First-principles data

| compound | space group | system | experimental value | theory | remark | result |
|---|---|---|---|---|---|---|
| (100) Ba1 P1 Pd1 surface | I4_1md | 8.7-Å-thick slab | - | rev-vdW-DF2 | doubtful: it includes the strain energy of another functional's geometry | surface energy 0.92 J/m2 |
| (110) Mn4 Nb5 Ru1 surface | P4/mmm | 8.6-Å-thick slab | - | DFT-r2SCAN | doubtful: the cells may be in different spin or electronic states, so their differences needn't come from the stated change | surface energy 2.74 J/m2 |
| (110) Ga4 Pd1 Sc5 surface | P4/mmm | 7.0-Å-thick slab | - | BEEF-vdW | - | work function 4.05 eV |
| SrZrN2 | Imma | - | - | DFT-r2SCAN | - | density 5.883 g/cm³; mean distance to the nearest neighbour 2.349 Å; lattice constant a 6.821 Å; lattice constant b 9.768 Å; lattice constant c 7.011 Å; mean distance from Sr to its 6 nearest neighbours 2.537 Å |
| fergusonite YNbO4 | - | Sb_Y defect, sublattice concentration 1/4 | YNbO4 (C2/c): optical gap 4.4 eV (at an unstated temperature, from Tauc plots of transmittance, on a single crystal) | DFT-PBEsol | - | calculated widest gap near the Fermi level 2.334 eV; calculated gap between filled and empty levels 2.334 eV |
| ζ′-Au5Sn | - | Rh_Sn defect, 25% Rh-doped | - | DFT-HSE06 | - | density of states within about 0.4 eV of the Fermi level 0.303 states/eV per atom |
| (100) As2 Cd1 Sr2 surface | Cmc2_1 | 6.6-Å-thick slab | - | DFT-r2SCAN | - | electron affinity 3.29 eV |
| Ag1 In5 Ni2 Pd2 | P3m1 | V_In[0] defect (site 4 of 5), 30-atom supercell, referenced to the pure elements | - | MACE-MPA-0 (machine-learned potential) | - | formation energy 1.53 eV |
| CrTi2Te4 | - | (110) film, about 7 Å thick (on the ordered crystal's own axes), with S for the outermost Te | - | DFT-PBEsol | - | work function 4.58 eV |
| Cr3 Hf1 N6 Ti2 | P3m1 | Ni_Cr defect (site 1 of 3), sublattice concentration 1/12 | - | DFT-r2SCAN | doubtful: two programs disagree under PBEsol | spin polarisation near the Fermi level -12.81 %; net spin moment of the cell 31.32 μB |
| (110) Co1 Ga1 Mo1 surface | I4mm | 13.7-Å-thick slab | - | r²SCAN+rVV10 | - | density of states within about 0.2 eV of the Fermi level 0.525 states/eV per atom; spin polarisation near the Fermi level -3.04 %; largest spin moment on one atom 1.578 μB |
| Cu1 Ni1 O2 | P6_3/mmc | Mn_Ni defect, sublattice concentration 1/8 | - | mBEEF | - | density of states within about 0.4 eV of the Fermi level 0.364 states/eV per atom; spin polarisation near the Fermi level 94.43 %; net spin moment of the cell 11 μB; largest spin moment on one atom 2.921 μB |